crystal, space group, case, method, remark, atomic volume [Å^3/atom], expt.
ordered Sn0.125Si0.875, "R3, No. 146", -, MS-PBEl, -, 20, -
Ta3N5, Cmcm, +1.5% biaxial strain in the (010) plane, PET-OMAD-S (machine-learned potential), -, 13, unstrained Ta3N5 (Cmcm): volume 12.73 Å³/atom (diffraction)
ordered Hg0.5Zn0.5Te, "R3m, No. 160", -, r²SCAN0, -, 32, -
Co2Fe, "C2/c, No. 15", +1.2% [010] uniaxial strain, DFT-PBEsol, -, 11, -
Na2ScSbS4, "P2/m, No. 10", -, DFT (LDA), -, 20, -
ordered Nb3Te0.5Se0.5, "Pm-3, No. 200", -, DFT (LDA), -, 17, -
Mn4HgSeTe4, I-4, -, DFT-HSE06, not the ground state, 32, -
ordered Cd0.75Mg0.25Se0.75Te0.25, "P3m1, No. 156", -, DFT-PBEsol, -, 29, -
CsRbK2CdAs2, "R3m, No. 160", -, MACE-MPA-0 (machine-learned potential), -, 44, -
Fr2TlScCl6, "Fm-3m, No. 225", -, PET-MAD-S 1.6+D3(BJ) (machine-learned potential), -, 33, -
Sn3GeO8, P-4m2, -1% biaxial strain in the (110) plane, DFT-r2SCAN, -, 13, -
VB3, "C2/m, No. 12", -, DFT-r2SCAN, -, 8, -
Eu4O4SeS, "C2/m, No. 12", -, DFT-HSE06, -, 18, -
TiCrMo, "Imma, No. 74", -, DFT (LDA), -, 14, -
Hg2MnZnS2Se2, "P1, No. 1", -, DFT-r2SCAN, -, 25, -
AsS2, "C2/m, No. 12", -, rVV10, -, 23, -
anticotunnite lithium sulphide, -, -, DFT-PBEsol, -, 14, Li2S (Fm-3m): volume 15.62 Å³/atom (diffraction)
Rb2LiIrI4Br2, "C2/m, No. 12", -, r²SCAN+SOC, -, 36, -
Rb4TeSe, P4/mmm, -, DFT-PBEsol, -, 46, -
TaNbAu3, Cmcm, -, DFT-PBEsol, -, 17, -
NaAuTe, F-43m, -, DFT-r2SCAN, -, 25, NaAuTe (P63/mmc): volume 25.54 Å³/atom (diffraction)
AgCuSb, "F-43m, No. 216", -1.5% (001) biaxial strain, LAK, -, 21, -
LaLuS2, "R-3m, No. 166", -, r²SCAN+rVV10, -, 22, -
YHfPt4Al2, P-6m2, -, DFT-r2SCAN, -, 18, -
DyAlO3 (dysprosium orthoaluminate), "R-3c, No. 167", -, DFT-r2SCAN, -, 10, -
ordered Ga0.2Al0.8N, "Imm2, No. 44", -, SG4, -, 11, -
VAl, Cmcm, -, DFT-PBEsol, -, 14, -
NiCu4, I4/m, -, WC, -, 11, -
ordered Ta0.5Nb0.5Mo, "C2/m, No. 12", -, DFT-r2SCAN, -, 17, -
GaBAsSb, "Pmm2, No. 25", at 3 gigapascals, PET-MAD-S 1.6 (machine-learned potential), -, 20, -
Al3BSb4, "R3m, No. 160", -, DFT-HSE06, -, 26, -
ordered In0.5Ga0.5BSb2, "Amm2, No. 38", -, DFT-PBEsol, -, 24, -